DFT results

tetragonal AgTaO$_3$ by PET-OMAD-S (machine-learned potential) => volume 12.0 Å³/atom; vs lab value: AgTaO3 (R3c): volume 12.10 Å³/atom (diffraction)
tetragonal ZnSb$_2$ (P4$_3$2$_1$2) by PET-OMat-S+D3(BJ) (machine-learned potential) => volume 30.9 Å³/atom
monoclinic HfZr$_5$B$_3$N$_2$ (Cm) by r²SCAN => volume 14.7 Å³/atom
tetragonal Hf$_4$MnFe$_3$ (P4/mmm) by PET-OMat-S (machine-learned potential) => volume 15.4 Å³/atom
cubic ordered CoAl$_{0.5}$Ga$_{1.5}$ (Pn$\bar{3}$m) by r²SCAN => volume 14.6 Å³/atom
Sc2Te3 (R-3c) by r²SCAN => volume 30.6 Å³/atom; vs lab value: Sc2Te3 (Fddd): volume 29.41 Å³/atom (298 K, diffraction)
MgLaAgIn (F-43m) by PET-MAD-S 1.6 (machine-learned potential) => volume 24.9 Å³/atom
rhombohedral Sc$_5$AgSe$_6$S$_2$ (R3m) by HSE => volume 24.5 Å³/atom
orthorhombic PbSn$_2$HgTe$_4$ (Pmmm) by SG4 => volume 30.2 Å³/atom
orthorhombic CuZn$_2$Al (Pmmn) by MACE-MPA-0 (machine-learned potential) => volume 13.9 Å³/atom
monoclinic In$_2$Ga$_2$AlP$_4$Sb (Pm) by GGA-PBEsol => volume 23.8 Å³/atom
trigonal Fe$_2$Mn (P$\bar{3}$m1) by r²SCAN => volume 11.2 Å³/atom
triclinic Zn$_3$Cd$_3$Sn$_5$GeAs$_{12}$ (P1) by MACE-MPA-0 (machine-learned potential) => volume 27.3 Å³/atom
tetragonal Sr$_2$Ca$_2$SbBiO (I4mm) by r2SCAN+rVV10 => volume 27.8 Å³/atom
tetragonal CaRhN (P4/mmm) by r²SCAN => volume 16.1 Å³/atom
Cs2Hg3Sn2S8 (P-1) by r²SCAN => volume 30.5 Å³/atom